DFT results

Crystal  Space group  System  experiment  Functional  Remark  Result
cadmium orthosilicate  I4̄2d  on the lattice of Zn2SiO4  -  DFT (r2SCAN)  -  lowest zone-center optical phonon frequency (negative if imaginary) 34.86 cm-1
L12 Pt₃Ag  Pm3̄m  +1% uniaxial strain along [110]  -  hybrid DFT (HSE06)  doubtful  electronic DOS in a window of about ±0.2 eV centered on the Fermi energy 0.641 states/eV per atom
LuScAs₂O₈  I4̄m2  +4.5% shear strain between [001] and [100]  -  HSE06+BSE  doubtful  binding energy of the first direct exciton 0.661 eV; real part of the complex refractive index at 589 nm with excitonic effects 1.975
B1 zinc oxide  -  +0.75% uniaxial strain along [001]  unstrained ZnO (phase not stated): band gap = 3.35 eV (bulk literature value)  QSGW  doubtful: the differences between the cells may be largely numerical noise or rounding  calculated bandgap 3.71 eV
W₂VC₂Si  Cm  -  -  SevenNet-l3i5 (machine-learned potential)  -  B0 192 GPa
ordered ZnS₀.₅Te₀.₅  P4̄m2  -  ZnS0.5Te0.5 (alloy): band gap = 2.36 eV  DD-PBE0  -  calculated bandgap 1.78 eV
rocksalt yttrium nitride  -  -  volume = 14.65 Å³/atom (diffraction)  PET-OMat-S (machine-learned potential)  -  mean atomic volume 14.7 Å3/atom
antifluorite magnesium silicide  -  +1.5% shear strain between [001] and [110]  -  LAK  -  strain energy Es 0.810 meV per atom; shearing stress (τ) 0.828 GPa
Pb₄SnTe₅  R3̄m  -  -  DFT (r2SCAN)  -  lattice parameter along the a axis 4.597 angstrom; c-axis lattice parameter 56.35 angstrom; mass per unit volume 7.659 g/cm3; mean nearest-neighbour distance 3.244 angstrom; minimum first-shell coordination distance d_min of Te 3.202 angstrom; distance from tellurium to the furthest atom in its first coordination sphere 3.269 angstrom
Cs2NaIrCl6  Fm-3m  -  -  PET-OMAD-S (machine-learned potential)  -  mean atomic volume 26.5 Å3/atom
MgLaAg₂Al  I4̄m2  -  -  PBEsol+SOC  -  electronic DOS in a window of about ±0.2 eV centered on the Fermi energy 0.794 states/eV per atom
Ba₃CoN₂O  P4/mmm  -  -  hybrid DFT (HSE06)  -  formation enthalpy -1.11 eV per atom
CaMg2CdO4  Cmmm  -  -  DFT (r2SCAN)  -  mass per unit volume 4.717 g/cm3; mean nearest-neighbour distance 2.263 angstrom; lattice parameter along the a axis 6.385 angstrom; b-axis lattice constant 9.075 angstrom; c-axis lattice parameter 3.221 angstrom; Mg–neighbour distance averaged over the 6 closest atoms 2.268 angstrom
CsKCdO₂  C2/m  -  -  r2SCAN+D3(BJ)-ATM  -  me* 0.41 mₑ
TaVIr₂O₈  Immm  -1% biaxial strain in the (001) plane  -  PBEsol+SOC  -  magnetic moment per atom 0.08 μ_B/atom
ordered Hf₀.₅Zr₀.₅In₀.₅Al₀.₅  P4mm  -  -  DFT-PBEsol  -  formation enthalpy -0.37 eV per atom